[r2SCAN+rVV10] TiIrSi2 (001) surface in P21/m, 6.0-Å-thick slab: density of states within about 0.2 eV of the Fermi level = 0.772 states/eV per atom
[DFT-PBE] YCoC2 (010) surface in Amm2, 9.0-Å-thick slab: surface energy = 2.30 J/m2
[DFT-PBE] wurtzite aluminum arsenide in P63mc (remark: doubtful): volume = 23.5 Å³/atom; vs observed: AlAs (F-43m): volume 22.67 Å³/atom (diffraction)
[DFT-PBE] Ti4CN3 in R-3m, O-on-N substitution (O_N) (site 2 of 2), O doping level: 16.7%: lattice constant a = 3.023 Å, lattice constant c = 29.71 Å, mean distance from the doped site to its 6 nearest neighbours = 2.205 Å, change in volume per atom = 0.618 %
[DFT-PBEsol] SnSi5 (010) surface in Imm2, slab thickness 5.9 Å, H-passivated: theoretical band gap = 1.04 eV
[DFT (LDA)] Ba2ZrTiO6 in P4/mmm: volume = 13.3 Å³/atom
[DFT (LDA)] Cd3SeTe2 in P31m: volume = 30.6 Å³/atom
[DFT (LDA)] CrGeTe2 in Pnnm, (001) surface, 6.1 Å film: net magnetic moment = 1.00 μB/atom
[optB88-vdW] ordered TaBr2.5Cl1.5 in Cm: theoretical widest gap near the Fermi level = 0.957 eV, theoretical gap between filled and empty levels = 0.957 eV
[DFT-PBEsol] Be2LaScO5 in Cc: density = 4.762 g/cm³, mean distance to the nearest neighbour = 1.738 Å, lattice constant a = 7.336 Å, lattice constant b = 7.150 Å, lattice constant c = 7.496 Å, β of the conventional cell = 90.06 °
[r2SCAN+D3(BJ)-ATM] 1T-TiSe2 in P-3m1, sheet, 3 layers: density of states within about 0.2 eV of the Fermi level = 0.176 states/eV per atom
[PET-OMat-S (machine-learned potential)] GaAl5As6 in P3m1, Cd-on-Ga substitution (Cd_Ga), sublattice concentration 1/4: substitution energy = 0.91 eV
[revPBE] Ni3Fe, (111) film, about 8 Å thick (remark: doubtful): spin polarisation near the Fermi level = -67.36 %
[PBE+D3] In3Se2S in Cm: mean electron effective mass = 0.11 m_e
[DFT-PBE] ordered Sn0.5Ge0.5O2 (100) surface in Cmmm, 12.9-Å-thick slab: electron affinity = 7.56 eV
[RPBE] GaTe, neutral Te vacancy in a sheet, 36-atom cell (remark: doubtful): ionization energy = 4.86 eV
[DFT-PBEsol] ordered Cd0.2Zn0.8O in Cm: lattice constant a = 5.667 Å, lattice constant b = 3.272 Å, lattice constant c = 13.75 Å
[PET-OMat-S (machine-learned potential)] BeGeAsP in Pm: volume = 19.0 Å³/atom
[DFT-PBEsol] B2 MgPd: formation energy = -0.71 eV/atom
[DFT-PBE] rock-salt BaTe in Fm-3m: theoretical widest gap near the Fermi level = 1.609 eV, theoretical gap between filled and empty levels = 1.609 eV
[DFT (LDA)] c-boron phosphide: highest zone-centre vibration of the computed cell = 817.6 cm⁻¹
[DFT-PBEsol] SnSi5C6 in P3m1, neutral missing C atom (v_C) (site 2 of 6), 48-atom host supercell: theoretical gap between filled and empty levels = 0.186 eV
[DFT-PBEsol] CoPdNi in P3m1, Ag substituting for Ni, 25% Ag: lattice constant a = 2.627 Å, lattice constant c = 6.275 Å, mean distance from the doped site to its 12 nearest neighbours = 2.634 Å, change in volume per atom = 4.205 %
[DFT-PBEsol] MnP-type nickel monosilicide (100) surface in Pnma, 7.6-Å-thick slab: mean distance to the nearest neighbour = 2.260 Å, distance between the film's outermost nuclei = 6.613 Å, shortest distance between two atoms = 2.226 Å
[DFT-PBEsol] LiAl3, (111) film, about 12 Å thick, with magnesium in place of the outermost aluminum: work function = 3.89 eV
[vdW-DF-cx] lanthanum oxyiodide in P4/nmm: mean electron effective mass = 0.88 m_e
[HSE06@PBE] HfZrP2I2, sheet (remark: doubtful: the step to a band edge, which was taken from another method's bands, may not hold here): ionization energy = 5.88 eV
[DFT-PBE] CaGaGeH (11-20) surface in P3m1, 4.2-Å-thick slab: electron affinity = 3.50 eV
[DFT-PBEsol] PdNiZn2 in Pmmm: density of states within about 0.4 eV of the Fermi level = 0.326 states/eV per atom
[DFT-PBE] MgZn2O3 in P21, Sb-on-Mg substitution (Sb_Mg), sublattice concentration 1/4: substitution energy = 5.21 eV
[DFT-PBE] CoTe2, (010) film, about 9 Å thick, with S for the outermost Te: work function = 5.02 eV
[DFT-PBEsol] lonsdaleite (carbon) in P63/mmc, (0001) surface, slab thickness 8.3 Å, H-passivated: theoretical smallest direct gap = 2.527 eV; vs observed: C (Fd-3m): smallest direct gap 7.06 eV (extrapolated to 0 K, by spectroscopic ellipsometry, on type IIa diamond, or 7.14 eV by another analysis of the spectra)